Simulation summary

formula & symmetry & system & method & result & experimental value \\
\hline
La1 Li1 O6 Ti2 & #146 & - & PBEsol & average volume per atom 11.2 Å3/atom & - \\
Au1 F4 Na1 & #88 & - & HSE06 & calculated direct band gap 4.71 eV & - \\
Al1 Ba1 Bi1 Si1 & #139 & wavelength: 555, thickness: 10 & r2SCAN & color coordinate b* -8; C* 8; α$_{sol}$ (flat surface) 47 %; visible light transmittance of a film 10 nm thick 39 %; photon-energy span of the hyperbolic band 0.61 eV; variation of reflectance R with polarisation at 555 nm 4 points & - \\
gahnite (ZnAl$_{2}$O$_{4}$) & - & - & r2SCAN & low-frequency dielectric constant 8.6 & static permittivity 8.71 (spinel, microwave frequency, transparent SPS ceramic) \\
Mo1 N3 Na1 Sr1 & #33 & - & r2SCAN & calculated band gap 2.85 eV & - \\
BiSI & Pnma & - & rev-vdW-DF2 & calculated band gap 1.73 eV & band gap 1.59 eV \\
Lu1 S2 Y1 & #166 & - & r2SCAN & heat of formation -2.17 eV/atom & - \\
Ba1 Bi1 Sn2 & #123 & - & r2SCAN & calculated band gap 0.00 eV & - \\
Ba1 Be1 La2 O5 & #140 & - & PBEsol & D$_{calc}$ 6.79 g/cc & - \\
HfTiBr4 & Pmmn & - & r2SCAN+D4 & net spin moment 0.00 Bohr magnetons per atom & - \\
Ca2 I2 Sb2 Th1 & #166 & carriers: electrons & HSE06 with spin-orbit coupling where it matters & electron effective mass m* 0.45 m_e & - \\
Ni2 Si2 Th1 & #139 & compare: structure & PBEsol against the same structure & PBEsol energy above the lower-energy polymorph reported for this attempt 20 meV atom⁻¹ & - \\